crystal	space group	case	theory	remark	CBM depth below vacuum [eV]	experiment
tungsten dioxide (WO2)	P63/mmc	ultrathin sheet, 2-layer	GGA-PBE	-	5.08	-
BiYO2Te	I4mm	(100) surface, 7.8 Å film	LDA	-	2.93	-
wurtzite indium arsenide	P63mc	(10-10) slab, 7.4 Å thin film	RPBE	-	3.72	InAs (cubic, F-43m): electron affinity 4.9 eV
ordered RbBr0.5I0.5	P4/mmm	(110) slab, 14.2 Å thin film	PBE+D4	-	1.63	-
AgCu2Al3O6 (silver copper aluminum oxide)	C2/m	(100) slab, 6.5 Å thin film	PBE+D3	-	5.19	-
WSeTe	P-3m1	sheet, 2 layers	r²SCAN+D3(BJ)	-	3.26	-
4H-tin disulfide	P63mc	ultrathin sheet, 4-layer	rSCAN	-	5.34	SnS2 (P-3m1): electron affinity 4.16 eV (single crystal, 300 K, slight surface contamination, possible band bending, XPS and IPES)
BCT-zinc oxide	-	(100) slab, 8.3 Å thin film	GGA-PBE	-	4.43	ZnO (P63mc): electron affinity 4.35 eV (approximate)
SiP	-	sheet	HSE	-	3.63	-
As2Se2S	-	ultrathin sheet	GGA-PBE	-	3.76	-
NaSi2 (sodium silicide)	P4132	(001) slab, 6.4 Å thin film	GGA-PBEsol	-	3.94	-
BaSrHgAs2 (barium strontium mercury arsenide)	P3m1	(11-20) slab, 9.2 Å thin film	GGA-PBE	-	2.98	-
alpha-germanium telluride	-	(11-20) slab, 16.6 Å thin film	GGA-PBEsol	-	4.14	GeTe (R3m): electron affinity 4.2 eV (2e+20 carriers per cm³, from Al-Al2O3-GeTe junction, tunnelling)
HfNF	Pmn21	(100) slab, 6.6 Å thin film	GGA-PBE	-	2.71	-
KSn2AsBr2	P-6m2	(11-20) surface, 4.2 Å film	SCAN	-	3.20	-
w-BN	P63mc	(10-10) surface, 8.8 Å film	HSE	-	1.99	BN (cubic, F-43m): electron affinity -0.3 eV
Bi2O2S	I4/mmm	(101) surface, 11.1 Å film	GGA-PBEsol	-	3.24	-
alpha-quartz silica	-	(0001) slab, 7.3 Å thin film	LAK	-	4.48	SiO2 (amorphous): electron affinity 0.9 eV (300 K, approximate)
MnVO4 (manganese vanadium oxide)	Pmn21	(100) slab, 4.3 Å thin film	WC	-	5.89	-
gamma-InSe	R3m	sheet, 2 layers	PBE+D3(BJ)	-	4.59	InSe (layered, R3m): electron affinity 4.45 eV (few layers)
SnGeTe2	Cm	(010) surface, 8.5 Å film	LDA	-	4.26	-
ordered Bi2Se0.5S2.5	Pm	ultrathin sheet, 2-layer	PBE+D3(BJ)	doubtful	5.09	-
PNbS4	I-4	(100) slab, 8.4 Å thin film	GGA-PBE	doubtful: the cells may differ in a second way, such as a distortion that only some of them made, so their differences needn't come from the stated change	5.32	-
ordered W0.5Mo0.5Te2	Cm	ultrathin sheet, 4-layer	r²SCAN+rVV10	doubtful	4.01	-